{"formula": "titanium(IV) oxide-II", "sg": "Pbcn, No. 60", "case": "+2% uniaxial strain along [010]", "xc": "Buckingham (force field)", "volume [Å³ per atom]": 10, "experiment": "unstrained TiO2 (P42/mnm): volume 10.39 Å³/atom (300 K, diffraction)"}
{"formula": "WSiC2", "sg": "P63mc, No. 186", "case": "-2.4% biaxial strain in the (10-10) plane", "xc": "PET-MAD-S 1.6 (machine-learned potential)", "volume [Å³ per atom]": 11}
{"formula": "RuFe3Pb4", "sg": "R3", "xc": "DFT (PBE)", "volume [Å³ per atom]": 20}
{"formula": "TaNbCN", "sg": "P3m1", "case": "-3.6% biaxial strain in the (10-10) plane", "xc": "DFT (r2SCAN)", "volume [Å³ per atom]": 13}
{"formula": "Al2Cu", "sg": "P-3m1", "case": "-1% biaxial strain in the (0001) plane", "xc": "DFT (r2SCAN)", "volume [Å³ per atom]": 14, "experiment": "unstrained Al2Cu (I4/mcm): volume 14.96 Å³/atom (diffraction)"}
{"formula": "PbSnI6 (lead tin iodide)", "sg": "R3, No. 146", "case": "-2.4% uniaxial strain along [11-20]", "xc": "MACE-MPA-0+D3(BJ) (machine-learned potential)", "volume [Å³ per atom]": 41}
{"formula": "ordered Ge0.5Si0.5O2", "sg": "Cmmm, No. 65", "xc": "revTPSS", "volume [Å³ per atom]": 9}
{"formula": "SrTaNb2O6", "sg": "Amm2", "case": "+1.6% uniaxial strain along [001]", "xc": "DFT-LDA", "volume [Å³ per atom]": 12}
{"formula": "ordered W0.75Mo0.25", "sg": "P2/m, No. 10", "case": "-1.6% biaxial strain in the (100) plane", "xc": "DFT (PBE)", "volume [Å³ per atom]": 16}
{"formula": "Ge5SiN8", "sg": "I-4", "xc": "PET-OMat-S (machine-learned potential)", "volume [Å³ per atom]": 11}
{"formula": "KScHf2O6 (potassium scandium hafnium oxide)", "sg": "I-42m, No. 121", "xc": "LAK", "volume [Å³ per atom]": 13}
{"formula": "Ba2PdNiF9", "sg": "P21", "xc": "PBE+U", "volume [Å³ per atom]": 15}
{"formula": "Gd2Pr3Ni2", "sg": "C2/c", "xc": "PBE+U", "volume [Å³ per atom]": 28}
{"formula": "BaCoFeAs2 (barium cobalt iron arsenide)", "sg": "I-4m2, No. 119", "xc": "DFT (PBEsol)", "volume [Å³ per atom]": 19}
{"formula": "beta1-trinickel silicide", "case": "+2% biaxial strain in the (001) plane", "xc": "DFT (r2SCAN)", "volume [Å³ per atom]": 11}
{"formula": "C40 vanadium disilicide", "xc": "MACE-MPA-0 (machine-learned potential)", "volume [Å³ per atom]": 13, "experiment": "volume 12.82 Å³/atom (diffraction)"}